At the EAM (force field) level, PdPtTi6 in Pm-3 (under biaxial strain of +0.75% in the (110) plane) (remark: without LO-TO splitting) shows a top zone-centre optical mode of 411 cm⁻¹. At the DFT-r2SCAN level, BiF6K2Rb in R3 (remark: without LO-TO splitting) shows a top zone-centre optical mode of 426 cm⁻¹. According to DFT-PBEsol, CaO3Sn in R-3 (under biaxial strain of +2% in the (0001) plane) (remark: without LO-TO splitting) has a top zone-centre optical mode of 581 cm⁻¹. According to SevenNet-0 (machine-learned potential), CuLi in Pm-3m (remark: without LO-TO splitting) has a top zone-centre optical mode of 305 cm⁻¹. At the DFT-PBEsol level, LaAgTe in P4/nmm (remark: without LO-TO splitting) shows a top zone-centre optical mode of 147 cm⁻¹. At the DFT-HSE06 level, AgAu4Sn in F-43m (remark: without LO-TO splitting) shows a top zone-centre optical mode of 214 cm⁻¹. According to DFT-PBEsol, CdPb3Te4 in Pmmm (remark: without LO-TO splitting) has a top zone-centre optical mode of 115 cm⁻¹. According to PBEsol+D3, CO2 in P42/mnm (at 2 GPa) (remark: without LO-TO splitting) has a top zone-centre optical mode of 2365 cm⁻¹. In the lab, CO2 (alpha-CO2 (cubic), Pa-3) shows a highest zone-centre phonon of 2344 cm⁻¹ (film, 65 K, infrared transmission spectroscopy). At the DFT-r2SCAN level, CsVN2 in Fd-3m (remark: without LO-TO splitting) shows a top zone-centre optical mode of 1037 cm⁻¹. According to DFT-r2SCAN, GaNaO4Zn2 in I-42m (under biaxial strain of +2% in the (110) plane) (remark: without LO-TO splitting) has a top zone-centre optical mode of 642 cm⁻¹. According to DFT-HSE06, Ag3As2O8Sc in C2/m (under 8 GPa) (remark: without LO-TO splitting) has a top zone-centre optical mode of 910 cm⁻¹. According to DFT-r2SCAN, In2SSn in I-42d (under biaxial strain of +1.5% in the (001) plane) (remark: without LO-TO splitting) has a top zone-centre optical mode of 219 cm⁻¹. According to DFT-r2SCAN, Cr8Ta3V in P-4m2 (remark: without LO-TO splitting) has a top zone-centre optical mode of 427 cm⁻¹. At the DFT-PBEsol level, double perovskite AlO6Sr2Ta in Fm-3m ([001] axis strained uniaxially by +2.4%) (remark: without LO-TO splitting) shows a top zone-centre optical mode of 851 cm⁻¹. According to PET-OMat-S (machine-learned potential), KSTl in P3m1 (remark: without LO-TO splitting) has a top zone-centre optical mode of 198 cm⁻¹. According to DFT-r2SCAN, NiPt5Cu4Ga2 in C2/m (at 12 GPa) (remark: without LO-TO splitting) has a top zone-centre optical mode of 267 cm⁻¹. At the DFT-PBEsol level, AgS2Y in P-3m1 (fixed YAgSe2 cell) (remark: without LO-TO splitting) shows a top zone-centre optical mode of 241 cm⁻¹. At the SevenNet-0 (machine-learned potential) level, AgCu4Nb in F-43m (remark: without LO-TO splitting) shows a top zone-centre optical mode of 318 cm⁻¹. According to PET-OMat-S (machine-learned potential), Mn3Sn2Al in Cmmm (remark: not the ground state; without LO-TO splitting) has a top zone-centre optical mode of 271 cm⁻¹. According to AM05, As4Hf3Rh4Ti in P-43m (remark: without LO-TO splitting) has a top zone-centre optical mode of 260 cm⁻¹. According to CHGNet 0.3.0 (machine-learned potential), inverse perovskite Ca3OSn (remark: without LO-TO splitting) has a top zone-centre optical mode of 145 cm⁻¹. According to MACE-MPA-0 (machine-learned potential), NbVWZr in F-43m (remark: without LO-TO splitting) has a top zone-centre optical mode of 203 cm⁻¹. According to DFT-HSE06, Cr3Si-type PtTa3 (remark: without LO-TO splitting) has a top zone-centre optical mode of 272 cm⁻¹. According to EAM (force field), Ag2CuMg in I4/mmm (under biaxial strain of +2.4% in the (110) plane) (remark: without LO-TO splitting) has a top zone-centre optical mode of 296 cm⁻¹. According to PET-OMat-S (machine-learned potential), AsBa4Sb in P4/mmm (remark: without LO-TO splitting) has a top zone-centre optical mode of 117 cm⁻¹. At the DFT-r2SCAN level, AlAs3Ga4N2 in C2 (under 8 GPa) (remark: without LO-TO splitting) shows a top zone-centre optical mode of 653 cm⁻¹. At the DFT-r2SCAN level, NaO2Tb in I4_1/amd (under biaxial strain of -0.5% in the (001) plane) (remark: without LO-TO splitting) shows a top zone-centre optical mode of 408 cm⁻¹. According to DFT-HSE06, NTi3 in Cmmm (remark: without LO-TO splitting) has a top zone-centre optical mode of 708 cm⁻¹. According to DFT-PBEsol, B20 AlPt in P2_13 (under biaxial strain of +1.6% in the (111) plane) (remark: without LO-TO splitting) has a top zone-centre optical mode of 341 cm⁻¹. According to DFT-PBEsol, BaGa3Pt in I4mm (remark: without LO-TO splitting) has a top zone-centre optical mode of 185 cm⁻¹. At the DFT-r2SCAN level, Ag5Pd in Cmmm (under biaxial strain of +2.4% in the (100) plane) (remark: without LO-TO splitting) shows a top zone-centre optical mode of 165 cm⁻¹. According to DFT-HSE06, Li2STe3Tl2 in C2 (biaxially strained by +1% in the (001) plane, cell otherwise fixed) (remark: without LO-TO splitting) has a top zone-centre optical mode of 348 cm⁻¹.